As measured, Mn15Si26 (I-42d) has a = 5.525 Å (298 K). At the PBE level, Mn$_{15}$Si$_{26}$ [I$\bar{4}$2d, no. 122] shows an a-axis length of 5.490 Å and a cell length c of 65.023 Å.
Experiment gives CrAg2O4 (Pnma) a = 10.065, b = 7.013, c = 5.538 Å (powder X-ray diffraction, on the paper's own axes). According to B3LYP, CrAg$_{2}$O$_{4}$ [Pnma, no. 62] has an a-axis length of 10.453 Å, a unit-cell parameter b of 7.061 Å and a cell length c of 5.740 Å.
When GaN (F-43m) is measured, a = 4.52 Å (3C, 298 K). At the rev-vdW-DF2 level, cubic GaN shows an a-axis length of 4.532 Å.
Experimentally, SnVRh2 (I4/mmm) has a = 4.062, c = 7.291 Å (tetragonally distorted Heusler). At the vdW-DF2 level, SnVRh$_{2}$ [I4/mmm, no. 139] shows an a-axis length of 4.207 Å and a cell length c of 7.539 Å.
In the lab, ScSmO3 (Pnma) shows a = 5.759, b = 7.963, c = 5.528 Å (orthorhombic perovskite, Pnma setting, powder X-ray diffraction, on the paper's own axes). At the AM05 level, perovskite ScSmO$_{3}$ shows an a-axis length of 5.746 Å, a unit-cell parameter b of 7.941 Å and a cell length c of 5.487 Å.
In the lab, NdB6 (Pm-3m) shows a = 4.126 Å (260 K, X-ray diffraction). At the r2SCAN+rVV10 level, NdB6 [Pm-3m] shows an a-axis length of 4.123 Å.
At the PBE0 level, LaRh [Cmcm] shows an a-axis length of 3.974 Å, a unit-cell parameter b of 11.320 Å and a cell length c of 4.196 Å.
Experimentally, Sb (R-3m) has a = 4.307, c = 11.273 Å (trigonal). According to revPBE+D3, A7 Sb has an a-axis length of 4.293 Å and a cell length c of 10.823 Å.
Experiment gives CoCO3 (R-3c) a = 4.662, c = 14.963 Å (calcite type). According to r2SCAN+D3, CoCO$_{3}$ [R$\bar{3}$c, no. 167] (remark: D3 may have made this false) has an a-axis length of 4.646 Å and a cell length c of 14.716 Å.
Measurements on AlAgS2 (I-42d) find a = 5.69 Å (chalcopyrite, X-ray diffraction). According to vdW-DF-cx, chalcopyrite AlAgS$_{2}$ [I$\bar{4}$2d, no. 122] has an a-axis length of 5.678 Å and a cell length c of 10.384 Å.
When LaH2 (Fm-3m) is measured, a = 5.669 Å (X-ray powder camera). At the vdW-DF3-opt2 level, fluorite-type LaH2 [Fm-3m] shows an a-axis length of 5.626 Å.
At the BEEF-vdW level, NaSmP2S6 [P21/c] shows an a-axis length of 11.924 Å, a unit-cell parameter b of 7.402 Å, a cell length c of 11.189 Å and a β angle of 111.36 deg.
When Sm2O3 (C2/m) is measured, a = 14.16, b = 3.621, c = 8.84 Å (powder X-ray diffraction, on the paper's own axes). According to PBE, monoclinic Sm$_{2}$O$_{3}$ has an a-axis length of 14.394 Å, a cell length c of 8.914 Å and a β angle of 100.28 deg.
As measured, PrB6 (Pm-3m) has a = 4.121 Å (CaB6 type). According to HSE06+D3, PrB$_{6}$ [Pm$\bar{3}$m, no. 221] has an a-axis length of 4.095 Å.
Experimentally, Sn4Au (Ccce) has a = 6.516 Å (298 K, Bond X-ray diffractometry, on the paper's own axes). According to PBE+D3, η-Sn$_{4}$Au [Ccce, no. 68] has an a-axis length of 6.581 Å, a unit-cell parameter b of 11.691 Å and a cell length c of 6.534 Å.
Experiment gives Ag (Fm-3m) a = 4.08 Å. At the PBE level, Ag [Fm$\bar{3}$m, no. 225] shows an a-axis length of 4.149 Å.
Experiment gives Fe2SiO4 (Pnma) a = 10.46, b = 6.082, c = 4.815 Å (153 K, diffraction, on the paper's own axes). At the PBE+U level, fayalite (Fe$_{2}$SiO$_{4}$) shows an a-axis length of 10.674 Å, a unit-cell parameter b of 6.162 Å and a cell length c of 4.883 Å.
In experiments on PtS (P42/mmc), a = 3.48, c = 6.11 Å (tetragonal, X-ray diffraction). According to RPBE, tetragonal PtS has an a-axis length of 3.567 Å and a cell length c of 6.128 Å.
When Mn2BaAs2 (I4/mmm) is measured, a = 4.169, c = 13.473 Å (tetragonal ThCr2Si2-type, single crystal, 293 K, single-crystal x-ray diffraction). At the B3LYP level, Mn$_{2}$BaAs$_{2}$ [I4/mmm, no. 139] shows an a-axis length of 4.260 Å and a cell length c of 13.882 Å.
According to PBEsol, Zn2MoO4(TeO3) [P21] has an a-axis length of 5.152 Å, a unit-cell parameter b of 8.491 Å and a β angle of 100.29 deg.
Experiment gives Hg3Bi2S2Cl8 (C2/m) a = 12.938, b = 7.383, c = 9.261 Å (on the paper's own axes). According to r2SCAN+D3, Hg$_{3}$Bi$_{2}$S$_{2}$Cl$_{8}$ [C2/m, no. 12] has an a-axis length of 13.025 Å, a unit-cell parameter b of 7.428 Å, a cell length c of 9.296 Å and a β angle of 117.21 deg.
As measured, RuSc (Pm-3m) has a = 3.203 Å (experimental lattice constant quoted from earlier work). At the revPBE+D3 level, CsCl-type RuSc shows an a-axis length of 3.152 Å.
Measurements on La4FeSb2S10 (Pbcm) find a = 15.066, b = 7.59, c = 13.341 Å (293 K, diffraction, on the paper's own axes). At the LDA level, La4FeSb2S10 [Pbcm] shows an a-axis length of 14.798 Å, a unit-cell parameter b of 7.439 Å and a cell length c of 12.886 Å.
According to PBE, W$_{5}$B$_{21}$ [P6$_{3}$/m, no. 176] has an a-axis length of 8.998 Å and a cell length c of 6.364 Å.